| crystal | symmetry | system | functional | remark | highest phonon wavenumber at q = 0 (without LO–TO splitting) [cm⁻¹] | lab value |
|---|---|---|---|---|---|---|
| Cd3SSeTe | Imm2 | - | PBEsol | without LO-TO splitting | 246 | - |
| AlCuTa$_{2}$ | No. 139 | - | HSE06 | without LO-TO splitting | 355 | - |
| PbSn$_{2}$Ca$_{3}$Te$_{6}$ | No. 12 | -0.5% equibiaxial strain in (001) | r2SCAN | without LO-TO splitting | 167 | - |
| α-YC$_{2}$ | - | uniaxial [110] strain of -2% | HSE06 | without LO-TO splitting | 1719 | - |
| Ag$_{4}$PdCu | No. 12 | - | HISS | without LO-TO splitting | 187 | - |
| CsLuS2 | R-3m | - | r2SCAN | without LO-TO splitting | 284 | - |
| Mg3Ir2RhIn3 | P-62m | - | SevenNet-l3i5 (machine-learned potential) | without LO-TO splitting | 289 | - |
| GaAgTe4 | P2/m | at 1 GPa | HSE06 | without LO-TO splitting | 191 | - |
| Rh$_{2}$Ba$_{2}$Si$_{3}$Ge$_{3}$ | No. 5 | - | PBEsol | without LO-TO splitting | 346 | - |
| MoP | No. 187 | +1.5% equibiaxial strain in (11$\bar{2}$0) | LDA | without LO-TO splitting | 409 | unstrained MoP (P-6m2): highest zone-centre phonon = 409 cm⁻¹ (single crystal, Raman at room temperature) |
| HgLaMg$_{2}$P$_{3}$ | No. 194 | uniaxial [11$\bar{2}$0] strain of -1.2% | CHGNet 0.3.0 (machine-learned potential) | without LO-TO splitting | 307 | - |
| MgKN$_{3}$O$_{6}$ | No. 146 | - | r2SCAN | without LO-TO splitting | 1411 | - |
| Y3LuO6 | P3m1 | - | r2SCAN | without LO-TO splitting | 563 | - |
| Al$_{5}$PtCo$_{4}$ | No. 123 | strained +2.25% in shear between [110] and [001] | r2SCAN | without LO-TO splitting | 424 | - |
| Zn$_{3}$Rh$_{6}$NbHf$_{2}$ | No. 71 | uniaxial [010] strain of -2.25% | r2SCAN | without LO-TO splitting | 227 | - |
| Ir$_{2}$CdGe$_{2}$ | No. 139 | - | PBEsol | without LO-TO splitting | 336 | - |
| InB$_{3}$P$_{3}$Sb | No. 160 | - | PBEsol | without LO-TO splitting | 738 | - |
| RuRhPtAl3 | Amm2 | +1.5% biaxial strain in the (001) plane | PET-OMAD-S (machine-learned potential) | without LO-TO splitting | 348 | - |
| PdNiGe | P4/nmm | +1.5% uniaxial strain along [110] | rev-vdW-DF2 | without LO-TO splitting | 284 | - |
| Bi$_{2}$Fe | No. 140 | - | r2SCAN | without LO-TO splitting | 117 | - |
| SrGe$_{2}$Bi | No. 123 | - | vdW-DF3-opt1 | without LO-TO splitting | 159 | - |
| In$_{2}$ZnCu | No. 194 | - | PBEsol | without LO-TO splitting | 201 | - |
| Mg$_{4}$RbP$_{2}$As | No. 123 | uniaxial [100] strain of +2.4% | PET-OMat-S+D3(BJ) (machine-learned potential) | without LO-TO splitting | 361 | - |
| V8Au | I4/mmm | +2% biaxial strain in the (001) plane, other dimensions held | PBEsol | without LO-TO splitting | 321 | - |